Simulation summary

When AgTaOCl4 in C2/m is calculated with derived from perturbation theory for the dielectric response (r²SCAN), the maximum refractive index n over all polarization directions is 2.14 and the largest principal Born effective charge of Ta is 10.15 e.
We ran r²SCAN+rVV10 on the lithium cadmium antimonide LiCdSb in Pnma and found that its calculated band gap is 0.3 eV.
When thorium monoselenide (ThSe) in P-6m2 is calculated with DFT (r2SCAN), the volume per atom is 27 Å3/atom. In experiments on ThSe (Fm-3m), the volume is 25.35 Å³/atom (diffraction).
We ran r²SCAN, of the electrons alone, at long wavelengths on the thallium calcium fluoride Tl4CaF6 in R-3c and found that its n is 1.850 and its refractive index anisotropy (Δn) is 0.002.
When the radium strontium bromide Ra2SrBr6 in Immm is calculated with DFT (r2SCAN), the clamped-ion permittivity ε_∞ computed with the r2SCAN functional is 3.07.
We ran DFT (r2SCAN) on K2GeBr6 in Fm-3m and found that its volume per atom is 31 Å3/atom.
We ran r²SCAN+U on the lithium cobalt oxide LiCo3O4 in C2/m and found that its density is 5.61 g/cc and its signed distance to the hull of all other phases (positive above) is 90 meV per atom.
We ran r²SCAN+rVV10 with independent particles and r²SCAN+rVV10's gap, where absorption reaches 1 per μm on SnNBr in Pmmn (remark: by direct transitions alone, 0.77 eV above the indirect gap) and found that its threshold energy hν for an absorption coefficient of 1 per micron is 2.43 eV.
When ordered K0.5Na0.5Cl in R-3m (gap: G0W0) is calculated with the Bethe-Salpeter equation (on r²SCAN's bands, from G0W0's gap), the calculated first bright exciton energy (based on the G0W0 gap) is 7.46 eV.
When ThZn2 in P6/mmm is calculated with DFT (r2SCAN), the calculated band gap is 0.0 eV.
We ran r²SCAN+rVV10 on Na5Sb4 in I4/mmm and found that its width of the hyperbolic energy window is 0.73 eV, its CIE 1976 a,b chroma is 3, its lightness L* is 88, its CIELAB red–green component is 1, its b* value is -3 and its minimum plasma frequency over polarization directions is 0.42 eV.
When the copper zirconium bromide Cu2ZrBr6 in R-3 is calculated with r²SCAN+rVV10, averaged at 300 K, the avg. m_h* is 2.41 m_e.
We ran r²SCAN+rVV10 on zirconium diantimonide (ZrSb2) in Pnma and found that its volume per atom is 24 Å3/atom. As measured, ZrSb2 (Pnnm) has a volume of 24.13 Å³/atom (diffraction).
When LaZnGaO4 in I-4 is calculated with r²SCAN, for one domain at 0 K, the absolute value of the piezoelectric charge constant d_33 along the c axis is 0.0 pC/N.
When TiRuRhIn intermetallic in F-43m is calculated with DFT-PBEsol, the density is 10.07 g/cc and the D(E_F) is 0.12 per eV per atom.
We ran r²SCAN+rVV10 on the thallium molybdenum telluride Tl2Mo3Te3 in P-6m2 (remark: the magnetic order is undecided) and found that its maximum on-site magnetic moment is 0.08 μB, its μ_0M is 0.02 T, its modulus of the electron spin polarization P(E_F) is 12 % and its lowest energy among non-FM spin configurations, referenced to FM is 1 meV per magnetic atom.
We ran hybrid DFT (HSE06) on the cesium bismuth rhenium oxide Cs2BiReO6 in P3m1 and found that its calculated direct band gap is 4.00 eV.
When TiW2B4 in Immm is calculated with DFT-PBEsol, the modulus of rigidity is 232 GPa and the Young's modulus (Y) is 563 GPa.
We ran a constant relaxation time in r²SCAN with spin-orbit coupling on the holmium zinc bismuth oxide HoZnBiO in P4/nmm (temperature: 300) and found that its intrinsic (undoped) thermoelectric power at 300 K is -9 μV/K.
We ran DFT (r2SCAN) on the silver sulfide Ag3S8 in R-3 and found that its net magnetization is 0.0 μB/atom.
We ran DFT (r2SCAN) on Ac2Ir2I in P63/mmc and found that its electron-phonon resistivity at 300 K is 168 uOhm cm.
We ran DFT-PBEsol on ordered W0.25Mo0.75C in P-6m2 and found that its minimum eigenvalue of the electron-phonon resistivity tensor ρ_e-ph at 300 K is 7.93 uOhm cm, its maximum-to-minimum directional resistivity ratio is 1.35 and its resistivity of a square wire of width 8 nm at 300 K is 21.9 uOhm cm.
When the potassium gold bismuth antimonide K3Au3BiSb in R3m is calculated with r²SCAN+rVV10, the net magnetization is 0.0 μB/atom.
We ran r²SCAN+rVV10 on SrCuTeF in P4/nmm and found that its volume per atom is 20 Å3/atom.
When CsPbPSe4 in Pnma is calculated with r²SCAN+rVV10, the enthalpy of formation is -0.7 eV atom⁻¹.
We ran DFT (r2SCAN) on LiBS4 in C2/c and found that its enthalpy of formation is -0.5 eV atom⁻¹.
We ran DFT (r2SCAN) on YPd2Al intermetallic in Fm-3m and found that its solar absorption efficiency of a flat surface is 32 %, its −ε_1/ε_2 at 633 nm is 1.47, its R(633 nm) is 69 % and its luminous transmittance in daylight (10 nm film) is 62 %.
We ran DFT (r2SCAN) on ZrNiPt2 in I4/mmm and found that its r2SCAN square-wire resistivity ρ (w = 8 nm, T = 300 K) is 30.8 uOhm cm.
When the silver copper iodide AgCuI2 in I-42d is calculated with r²SCAN+rVV10, the DOS effective mass of electrons m_de is 0.19 m_e, the effective electron mass m_n* in the direction of lowest mass is 0.19 m_e, the largest principal value of the conduction-band effective mass tensor is 0.20 m_e, the vertical energy gap from the conduction band edge to the next band up is 1.60 eV, the DOS effective mass m_d* for holes is 1.75 m_e and the hole effective mass in the lightest direction is 0.92 m_e.
We ran DFT (r2SCAN) on SbSeS in P3m1 and found that its density is 4.91 g/cc, its crystal binding energy relative to isolated atoms is 2.82 eV atom⁻¹ and its D(E_F) is 0.581 per eV per atom.
We ran r²SCAN+rVV10 on Hg2SO4 in P2/c and found that its enthalpy of formation is -1.1 eV atom⁻¹. In the lab, it shows a formation enthalpy of -741.99 kJ/mol (298 K).
We ran r²SCAN+rVV10 on BaTl2Sb2 in P-6m2 and found that its volume per atom is 37 Å3/atom.